First-principles data

Calculations on KI [Fm-3m] (on the r2SCAN+rVV10 structure) with r²SCAN+rVV10 with independent particles and G0W0's gap, where absorption reaches 1 per μm yield a computed optical band gap of 6.59 eV. In the lab, KI (Fm-3m) shows a band gap of 6.0 eV (rocksalt).
Calculations on Gd$_{5}$Si$_{3}$ [P6$_{3}$/mcm, no. 193] with DFT-r2SCAN yield an E$_{form}$ of -0.73 eV/atom.
Calculations on rhombohedral cesium germanium bromide [R3m, no. 160] with vdW-DF-cx yield an a-axis length of 7.802 Å and a unit-cell parameter c of 9.723 Å. In experiments on CsGeBr3 (R3m), a = 7.899, c = 9.998 Å (powder X-ray diffraction).
Calculations on hexagonal Laves phase CaMg$_{2}$ with HSEsol yield an E$_{form}$ of -0.12 eV/atom. Experiment gives it a formation enthalpy of -0.136 eV per atom (by acid solution calorimetry).